When HfMnLi2S4 (No. 10) is calculated with r2SCAN, the magnetization M is 0.0 μB per atom.

When Ni3CrLa2As4 (No. 115) is calculated with r2SCAN, the magnetization M is 0.4 μB per atom.

We ran r²SCAN+rVV10 on SnNpRbTe3 (No. 11) and found that its magnetization M is 0.7 μB per atom.

When Zn3La5 (No. 123) is calculated with r2SCAN, the magnetization M is 0.2 μB per atom.

We ran r2SCAN on TcNa5O4F2 (No. 38) and found that its magnetization M is 0.0 μB per atom.

We ran r2SCAN on YMnCo4 (F-43m) and found that its magnetization M is 1.7 μB per atom.

When Ru4V3Sc (No. 123) is calculated with r2SCAN, the magnetization M is 0.2 μB per atom.

We ran r2SCAN on AgFe2Sc5 (No. 140) and found that its magnetization M is 0.2 μB per atom.

We ran r2SCAN on Zr6Fe2In (Immm) and found that its magnetization M is 0.0 μB per atom.

When GaCu2Ac3O9 (No. 164) is calculated with r2SCAN, the magnetization M is 0.0 μB per atom.

When EuSrH2Cl2 (No. 99) is calculated with r2SCAN, the magnetization M is 1.2 μB per atom.

We ran r²SCAN+U on hexagonal rubidium nickel fluoride and found that its magnetization M is 0.1 μB per atom. When it is measured, the net moment is 0.151 μB/atom (at 4.2 K, from the saturation magnetisation, on a single crystal).

We ran r2SCAN on In2MgLa3 (No. 123) and found that its magnetization M is 0.1 μB per atom.

When Yb3Re2O10 (C2/m) is calculated with r2SCAN, the magnetization M is 0.1 μB per atom.

When EuSr2Na3Sb2As (No. 38) is calculated with r²SCAN+rVV10, the magnetization M is 0.8 μB per atom.

When NaCrSe2O8 (No. 12) is calculated with r2SCAN, the magnetization M is 0.0 μB per atom.

We ran r2SCAN on Nb2YbO6 (No. 12) and found that its magnetization M is 0.0 μB per atom.

We ran r²SCAN+rVV10 on Cs5PtO2Se (P4/mmm) and found that its magnetization M is 0.0 μB per atom.

When shandite-type Tl2Ni3S2 is calculated with r2SCAN, the magnetization M is 0.1 μB per atom.

When AlIrCoZr (No. 216) is calculated with r2SCAN, the magnetization M is 0.0 μB per atom.

When Gd2Ag2SeS3 (Cm) is calculated with r2SCAN, the magnetization M is 0.0 μB per atom.

We ran r²SCAN+U on MnLaSbO6 (No. 149) and found that its magnetization M is 0.0 μB per atom.

We ran r2SCAN on RhTlF5 (No. 15) and found that its magnetization M is 0.0 μB per atom.

We ran r2SCAN on BeCr2S4 (Fd-3m) and found that its magnetization M is 0.0 μB per atom.